DFT results

CHGNet 0.3.0+D3(BJ) (machine-learned potential) gives rhombohedral BiSbTe<sub>3</sub> (R3m) (remark: without LO-TO splitting) a highest Γ-point phonon frequency of 141 cm⁻¹. In the lab, BiSbTe3 (alloy, R-3m) shows a highest zone-centre phonon of 155.5 cm⁻¹ (Raman). DFT-PBEsol predicts that cubic Ba<sub>2</sub>SrSO<sub>6</sub> (Fm-3m) has a bulk modulus B<sub>0</sub> of 126 GPa. DFT-PBE predicts that monoclinic BaHgPb (C2/m) (+3% biaxial strain in the (001) plane) (remark: doubtful) has a mean density of states in a window of roughly ±0.2 eV centred on E<sub>F</sub> of 0.298 states/eV per atom. DFT-PBEsol predicts that FeNiB (Ima2) (at 8 GPa) has a calculated energy gap of 0.0 eV. TPSS predicts that monoclinic BaSrTi<sub>2</sub>O<sub>6</sub> (Cm) has a calculated energy gap of 2.0 eV. Experiment gives Ba0.5Sr0.5TiO3 (alloy, Pm-3m) an optical gap of 3.2 eV (film, spin-coated at 8000 rpm on Si(100), annealed 850 C, reflectance Tauc plot). PBE+D3(BJ) predicts that tetragonal Ba<sub>3</sub>Sn<sub>2</sub> (P4<sub>3</sub>2<sub>1</sub>2) has a formation energy of -0.7 eV per atom. DFT-PBE gives orthorhombic LaPb<sub>2</sub>NbO<sub>6</sub> (Amm2) a first-shell O bond distance (max.) of 2.760 Å. DFT-PBEsol gives cubic AuSn (Pm-3m) a bulk modulus B<sub>0</sub> of 93 GPa.